{"formula": "Y2ScInN4", "sg": "No. 123", "xc": "optB86b-vdW", "formation enthalpy [eV per atom]": -1.4}
{"formula": "barium oxide", "sg": "No. 186", "xc": "HSE", "remark": "doubtful: it includes the strain energy of another functional's geometry", "formation enthalpy [eV per atom]": -2.5, "expt.": "BaO (Fm-3m): formation enthalpy -558.2 kJ/mol, or -2.893 eV/atom (298 K)"}
{"formula": "IrPtSn4", "sg": "P4/mmm", "case": "+0.8% biaxial strain in the (001) plane", "xc": "r²SCAN", "cell volume per atom [Å³/atom]": 22}
{"formula": "YZrSn2", "sg": "No. 6", "xc": "HSE03", "cell volume per atom [Å³/atom]": 25}
{"formula": "InPbTe", "sg": "R-3m", "case": "on the lattice of InGeTe", "xc": "LAK", "near-Fermi-level density of states (DOS, window half-width ≈ 0.2 eV) [states/eV per atom]": 0.162}
{"formula": "Ga3Al2P2Sb3", "sg": "R3m", "case": "+1% biaxial strain in the (0001) plane, other dimensions held", "xc": "HSE", "lowest optical phonon frequency at Γ (imaginary shown as negative) [cm^-1]": 39.09}
{"formula": "graphite (carbon)", "sg": "No. 194", "case": "uniaxial strain ∥ [1-100]: +1%", "xc": "LDA", "remark": "without LO-TO splitting", "top zone-centre optical mode [cm^-1]": 1603, "expt.": "unstrained C (hexagonal graphite, P63/mmc): highest zone-centre phonon 1588 cm⁻¹ (infrared spectroscopy)"}
{"formula": "InAlGa2As4", "sg": "No. 8", "xc": "optB88-vdW", "mixing energy relative to InAl3As4 and InGa3As4 in the Cm structure [meV/atom]": 3.029}
{"formula": "W3MoS4Te4", "sg": "No. 156", "case": "(0001) in-plane biaxial strain of -1%", "xc": "r2SCAN+D3(BJ)", "cell volume per atom [Å³/atom]": 21}
{"formula": "Hf2TaNbC4", "sg": "Pmm2", "xc": "GGA-PBEsol", "remark": "without LO-TO splitting", "top zone-centre optical mode [cm^-1]": 661}
{"formula": "SnGeSiO6", "sg": "P312", "case": "-3% biaxial strain in the (0001) plane", "xc": "r²SCAN", "mean biaxial stress (tension positive) [GPa]": -17.54}
{"formula": "BeAl2Te4", "sg": "No. 82", "xc": "r²SCAN", "formation enthalpy [eV per atom]": -0.5}